SnZn<sub>3</sub>SSe<sub>3</sub> in P3m1 by MACE-MPA-0 (machine-learned potential) (remark: without LO-TO splitting) => highest Γ-point phonon frequency 256 cm⁻¹
Sc<sub>2</sub>MnNi<sub>2</sub>Sn in P-3m1, lattice parameters set to Sc<sub>2</sub>MnRu<sub>2</sub>Sn values by PBEsol (remark: without LO-TO splitting) => highest Γ-point phonon frequency 250 cm⁻¹
S in Cmcm by r2SCAN+D3(BJ) (remark: without LO-TO splitting) => highest Γ-point phonon frequency 746 cm⁻¹ [observed: S (Fddd): highest zone-centre phonon = 476.8 cm⁻¹ (vibrational spectroscopy below 20 K)]
Ca<sub>3</sub>GeO<sub>5</sub> in P-43m by LDA (remark: without LO-TO splitting) => highest Γ-point phonon frequency 784 cm⁻¹
SnSiO<sub>4</sub> in P222<sub>1</sub> by MACE-MPA-0 (machine-learned potential) (remark: without LO-TO splitting) => highest Γ-point phonon frequency 1001 cm⁻¹
VNb2 in I4/mmm by PET-OMat-S (machine-learned potential) (remark: without LO-TO splitting) => highest Γ-point phonon frequency 194 cm⁻¹
orthorhombic CuGeO3 in Pmma, -1.5% uniaxial strain along [010] by rVV10 (remark: not the ground state; without LO-TO splitting) => highest Γ-point phonon frequency 786 cm⁻¹ [observed: unstrained CuGeO3 (orthorhombic, non-dimerized, Pmma): highest zone-centre phonon = 890.9 cm⁻¹ (single crystal, inelastic neutron scattering)]
CsCl-type CoSi, [001]–[110] shear strain: +2.25% by PET-OMat-S (machine-learned potential) (remark: without LO-TO splitting) => highest Γ-point phonon frequency 290 cm⁻¹ [observed: unstrained CoSi (P213): highest zone-centre phonon = 420 cm⁻¹ (single crystal, infrared reflectivity)]
TaNbPd2 in P4mm, on the lattice of TaVPd2 by r2SCAN (remark: without LO-TO splitting) => highest Γ-point phonon frequency 244 cm⁻¹
Cs<sub>2</sub>Ag<sub>2</sub>TiSe<sub>4</sub> in C222 by r2SCAN (remark: without LO-TO splitting) => highest Γ-point phonon frequency 326 cm⁻¹
Ta<sub>2</sub>Cu in I4/mmm, lattice parameters set to Ta<sub>2</sub>Pt values by HSE06 (remark: without LO-TO splitting) => highest Γ-point phonon frequency 184 cm⁻¹
Ga<sub>5</sub>Al<sub>2</sub>PAs<sub>6</sub> in R3m by r2SCAN (remark: without LO-TO splitting) => highest Γ-point phonon frequency 388 cm⁻¹
L12 Fe<sub>3</sub>Ge, -3% [111] uniaxial strain, lateral dimensions fixed by SevenNet-0 (machine-learned potential) (remark: without LO-TO splitting) => highest Γ-point phonon frequency 230 cm⁻¹
LaScPt2Zn in I-4m2 by r2SCAN (remark: without LO-TO splitting) => highest Γ-point phonon frequency 243 cm⁻¹
Bi<sub>4</sub>P<sub>2</sub>S<sub>3</sub> in P-3m1, lattice parameters set to Bi<sub>4</sub>As<sub>2</sub>S<sub>3</sub> values by rVV10 (remark: without LO-TO splitting) => highest Γ-point phonon frequency 245 cm⁻¹
MoAu<sub>3</sub> in R-3m by EAM (force field) (remark: without LO-TO splitting) => highest Γ-point phonon frequency 156 cm⁻¹
CrCuTe4 in P2/m, -3% biaxial strain in the (100) plane by r2SCAN (remark: without LO-TO splitting) => highest Γ-point phonon frequency 255 cm⁻¹
zincblende CdTe in F-43m, uniaxial strain ∥ [110]: -1.6% by PBEsol+D3 (remark: without LO-TO splitting) => highest Γ-point phonon frequency 159 cm⁻¹ [observed: unstrained CdTe (F-43m): highest zone-centre phonon = 141 cm⁻¹ (Raman scattering)]
CdZn<sub>4</sub>SeTe<sub>4</sub> in R3m by PBEsol (remark: without LO-TO splitting) => highest Γ-point phonon frequency 219 cm⁻¹
Pb<sub>3</sub>HgSe<sub>2</sub>Te<sub>2</sub> in R-3m by GFN1-xTB (tight binding) (remark: without LO-TO splitting) => highest Γ-point phonon frequency 186 cm⁻¹
NbPdPt in I4mm by HSE06 (remark: doubtful: differences from other cells or methods may come from unequal k-meshes, smearings or other settings; without LO-TO splitting) => highest Γ-point phonon frequency 207 cm⁻¹
MgSn2S2Se in I4/mmm by PBEsol (remark: without LO-TO splitting) => highest Γ-point phonon frequency 265 cm⁻¹
tetragonal PbTiO<sub>3</sub> in P4mm, [110]–[001] shear strain: +3% by r2SCAN (remark: without LO-TO splitting) => highest Γ-point phonon frequency 741 cm⁻¹ [observed: unstrained PbTiO3 (tetragonal perovskite, P4mm): highest zone-centre phonon = 626.8 cm⁻¹ (ceramic, 300 K, unpolarised Raman)]
BaMn<sub>2</sub>Sb<sub>2</sub> in I4/mmm by MACE-MPA-0 (machine-learned potential) (remark: not the ground state; without LO-TO splitting) => highest Γ-point phonon frequency 165 cm⁻¹
TaNb<sub>3</sub>Ni<sub>2</sub> in Fmm2 by PBEsol (remark: without LO-TO splitting) => highest Γ-point phonon frequency 326 cm⁻¹
AuZn2Ga in P4/mmm by HSE06 (remark: without LO-TO splitting) => highest Γ-point phonon frequency 200 cm⁻¹
SrCoS<sub>2</sub>O<sub>8</sub> in C2/m, lattice parameters set to BaCoS<sub>2</sub>O<sub>8</sub> values by r2SCAN (remark: without LO-TO splitting) => highest Γ-point phonon frequency 1197 cm⁻¹
In<sub>2</sub>Al<sub>5</sub>Sb<sub>4</sub>As<sub>3</sub> in R3m, at a pressure of 1 GPa by PET-OMAD-S+D3(BJ) (machine-learned potential) (remark: without LO-TO splitting) => highest Γ-point phonon frequency 370 cm⁻¹
Ga<sub>3</sub>AlBP<sub>5</sub> in R3m, uniaxial strain ∥ [11-20]: -0.75% by r2SCAN (remark: without LO-TO splitting) => highest Γ-point phonon frequency 709 cm⁻¹
VAu<sub>7</sub> in Fm-3m by HSE06 (remark: without LO-TO splitting) => highest Γ-point phonon frequency 168 cm⁻¹
Ca<sub>2</sub>Mg<sub>2</sub>Au<sub>4</sub>AlGa in C222, (010) biaxial strain, ε<sub>∥</sub> = -4.5%, ε<sub>⊥</sub> = 0 by r2SCAN (remark: without LO-TO splitting) => highest Γ-point phonon frequency 374 cm⁻¹
WMo3 in Immm by PET-MAD-S 1.6 (machine-learned potential) (remark: without LO-TO splitting) => highest Γ-point phonon frequency 225 cm⁻¹